Compound  Symmetry  Theory  Remark  Computed bandgap [eV]  lab value
BiIr4S8  C2/m, No. 12  DFT (r2SCAN)  -  0.00  -
chopinite Mg$_{3}$(PO$_{4}$)$_{2}$  -  hybrid DFT (HSE06)  -  7.30  -
YCrTiO$_{5}$  Pbam  hybrid DFT (HSE06)  -  4.00  -
Sr4Zn3F14  P-62m  GW (G₀W₀@r2SCAN)  -  9.40  -
Sr$_{2}$WO$_{5}$  C2/c  hybrid DFT (HSE06)  -  3.86  Sr2WO5 (Pna21): band gap 4.0 eV (powder, UV-vis diffuse reflectance)
Ca$_{2}$Al(OH)$_{6}$I·2H$_{2}$O  P1  hybrid DFT (HSE06)  -  5.52  -
SrPdPt$_{2}$O$_{6}$  Cmmm  hybrid DFT (HSE06)  -  1.62  -
Y2S  P-3m1  hybrid DFT (HSE06)  -  0.00  -
BaPdHfSe3  Cmcm  hybrid DFT (HSE06)  -  0.48  -
Zr$_{2}$O(PO$_{4}$)$_{2}$  Cmce  hybrid DFT (HSE06)  -  6.03  -
Cu14AuZn  Amm2  DFT (r2SCAN)  -  0.00  -
UO$_{2}$(OH)$_{2}$  Pbca  hybrid DFT (HSE06)  -  4.73  -
Nd$_{2}$W$_{2}$O$_{7}$(TeO$_{3}$)$_{2}$  P$\bar{1}$  hybrid DFT (HSE06)  4f levels left out  4.57  -
CsTaS3  Pnma  hybrid DFT (HSE06)  -  1.95  -
SnV3S6  P6322  hybrid DFT (HSE06)  -  0.46  -
C2H5N4O3PZn  P21/c  hybrid DFT (HSE06)  -  6.10  -